Calculated properties

When Ca<sub>6</sub>SnS<sub>8</sub> (space group Fm-3m, #225) is calculated with PBEsol, the second-order elastic constant C<sub>44</sub> is 28.15 GPa, the ν (Hill average) is 0.234, the aggregate compressional wave velocity V<sub>P</sub> is 5.843 km s⁻¹, the transverse sound velocity v<sub>t</sub> of the polycrystalline aggregate is 3.443 km s⁻¹ and the θ<sub>D</sub> from elastic constants is 396.2 K.
We ran WC on AlBAs<sub>2</sub> (space group P-4m2, #115) (biaxially strained by -3% in the (100) plane, cell otherwise fixed) and found that its energy relative to the unstrained structure is 27.47 meV/atom and its half-trace of the in-plane stress tensor (compression negative) is -8.449 GPa.
When BeCd3Se2Te2 (space group Pmm2) is calculated with TM, the volume per atom is 28 Å3/atom.
When PbZnBr<sub>2</sub>I<sub>2</sub> (space group C2/m, #12) is calculated with r2SCAN+D3(BJ), the average electron effective mass is 0.72 m₀.
When CsLiSnBr4Cl2 (space group C2) (-2% biaxial strain in the (001) plane) is calculated with HSE06, the computed VBM–CBM gap is 3.4 eV.
We ran LDA on ordered AlAs<sub>0.2</sub>Sb<sub>0.8</sub> (space group R3m, #160) (uniaxial [1-100] strain of +1%) and found that its energy relative to the unstrained structure is 0.682 meV/atom and its longitudinal stress in uniaxial tension (+) or compression (−) is 0.828 GPa.
When Au3Rb2KCs3Br3 (space group Cm, No. 8) is calculated with MS-B86bl, the computed lowest direct band-gap energy E<sub>dir</sub> is 3.403 eV.
We ran LDA on SnSb<sub>2</sub>Te<sub>4</sub> (space group R-3m, #166) (-1.2% (0001) biaxial strain) and found that its energy relative to the unstrained structure is 2.184 meV/atom and its half-trace of the in-plane stress tensor (compression negative) is -0.941 GPa.
When CdGaPSe (space group R3m, #160) is calculated with PBEsol (remark: doubtful), the total (electronic + ionic) dielectric constant is 13.
We ran optB88-vdW on FrMgI<sub>3</sub> (space group P6<sub>3</sub>/mmc, #194) and found that its directionally averaged hole effective mass (harmonic mean) is 0.938 m₀.
In experiments on FeNbO4 (P2/c), the volume is 10.82 Å³/atom (diffraction). We ran HSE06 on FeNbO<sub>4</sub> (space group F222, #22) and found that its volume per atom is 12 Å3/atom.
When Cs<sub>4</sub>BeBi<sub>2</sub> (space group R-3m, #166) is calculated with LAK, the directionally averaged hole effective mass (harmonic mean) is 1.225 m₀.